{"compound": "rock salt TlCl", "lab value": "TlCl (Pm-3m): volume = 29.68 Å³/atom (diffraction)", "method": "PBEsol", "atomic volume [Å³ per atom]": 31.7}
{"compound": "orthorhombic MgPtTiO₄", "space_group": "Imma", "system": "ε_[001] = -2%, uniaxial", "method": "PBEsol", "atomic volume [Å³ per atom]": 11.8}
{"compound": "rock salt PbTe", "space_group": "Fm3̄m", "lab value": "volume = 33.61 Å³/atom (298 K, diffraction)", "method": "optB88-vdW", "atomic volume [Å³ per atom]": 35.6}
{"compound": "WMoGe2Si2", "space_group": "Amm2", "system": "+3% biaxial strain in the (001) plane", "method": "PET-OMAD-S (machine-learned potential)", "atomic volume [Å³ per atom]": 14.8}
{"compound": "rhombohedral MnZnTe₂", "space_group": "R3m", "method": "SevenNet-0 (machine-learned potential)", "remark": "not the ground state", "atomic volume [Å³ per atom]": 30.9}
{"compound": "trigonal Ba₂HfSnTe₆", "space_group": "P3̄m1", "system": "under 3 GPa pressure", "method": "PBE", "atomic volume [Å³ per atom]": 32.6}
{"compound": "hexagonal AlPN₂", "space_group": "P6̄m2", "method": "LDA", "atomic volume [Å³ per atom]": 11.9}
{"compound": "orthorhombic Au₂WS₄", "space_group": "Ima2", "method": "rev-vdW-DF2", "atomic volume [Å³ per atom]": 22.6}